Computed values

Crystal  Symmetry  Case  expt.  Theory  Remark  Result
Mo3Zn2O8  No. 186  Sn_Zn defect (4-fold site), 1/4 substitution  -  r²SCAN  doubtful: this method may have relaxed the cell to another structure than the given one  substitution energy 2.56 eV
PbAl2ZrO6  P-3m1  (10-10) surface, 11.9 Å film  -  vdW-DF3-opt2  -  calculated Eg 1.97 eV
AuCuO2(10-10)  No. 194  5.2 Å thick layer  -  GGA-PBEsol  -  net magnetization 0.00 Bohr magnetons per atom
InGa3Al2N3AsP2  P1  -  -  HSE  doubtful: it includes the strain energy of another functional's geometry  enthalpy of mixing ΔH_mix from the R3 end members Ga4Al2N3AsP2 and In4Al2N3AsP2 47.42 meV atom⁻¹
Li2PtH6  Fm-3m  (111) surface, 15.3 Å film  -  TASK  -  ionization potential (IP) 6.62 eV
CuSiO3  No. 51  As_Cu defect, 1/6 substitution  undoped CuSiO3 (dehydrated dioptase, R-3): band gap 3.52 eV (powder, 300 K, UV-VIS reflectance)  DD-r2SCANH  not the ground state; doubtful  calculated largest gap near EF 1.555 eV
NiAu4Ag  P4/mmm  -  -  HSEsol  -  DOS near EF (about ±0.2 eV) 0.283 states/eV per atom
Pd8Zn2Sb  C2/m  (110) surface, 7.7 Å film  -  GGA-PBEsol  -  WF 4.62 eV
Sc3InGaN5  Imm2  -  -  GGA-PBEsol  -  ΔEf -1.18 eV/atom
Mn2CrC  No. 63  neutral V_Mn defect, 24-atom host supercell  -  mTASK  -  DOS near EF (about ±0.4 eV) 0.858 states/eV per atom
face-centered cubic Au  -  -  -  PBEsol+D3(BJ)  -  DOS near EF (about ±0.4 eV) 0.290 states/eV per atom
Co2Fe7WVTi  No. 8  -  -  PET-OMat-S (machine-learned potential)  -  ΔEf -0.05 eV/atom